formula; space group; system; experiment; functional; cell volume per atom [Å^3/atom]
In2BP2As; P3m1; -; -; r2SCAN; 22
HfNbTi₂O₈; Cm; -; -; SevenNet-l3i5 (machine-learned potential); 13
BaCaZrTiO6; F-43m; -; -; SevenNet-l3i5+D3(BJ) (machine-learned potential); 13
TiNi₃GeSi₃; Pm; +1.5% equibiaxial strain in (001); -; PBE; 14
Ta₃NbO₁₀; Pm; -1.2% equibiaxial strain in (001); -; PBEsol; 14
RhAl₂; Fm3̄m; -; -; PBEsol; 16
Ba₂LaRuO₆; P1̄; -; volume 15.59 Å³/atom (diffraction); PBEsol; 15
Ta₃Nb₃C₂P₄; P3̄m1; -; -; r2SCAN; 15
LiLaVAs₂; Pmmm; +1.2% equibiaxial strain in (100); -; PBEsol; 19
LiPdGa₂; P4/mmm; P4/mmm-ordered, unlike-pair fraction 33%; LiPdGa2 (Fm-3m): volume 13.87 Å³/atom (diffraction); PBEsol; 14
HfTiO₄; Pmma; Pmma-ordered, unlike-pair fraction 100%; -; PET-OMAD-S (machine-learned potential); 18
In₂SbAl₂As₅; R3m; -; -; PET-MAD-S 1.6 (machine-learned potential); 27
GeF₂; P2₁2₁2₁; -; volume 16.73 Å³/atom (diffraction); LDA; 14
La2FeNiGa4; Amm2; +1.2% biaxial strain in the (001) plane; -; PET-OMat-S (machine-learned potential); 21
TlI; Fm3̄m; -; TlI (Pm-3m): volume 36.99 Å³/atom (diffraction); AM05; 42
Ni₂Ge; P6₃/mmc; at 6 GPa; -; PBEsol; 11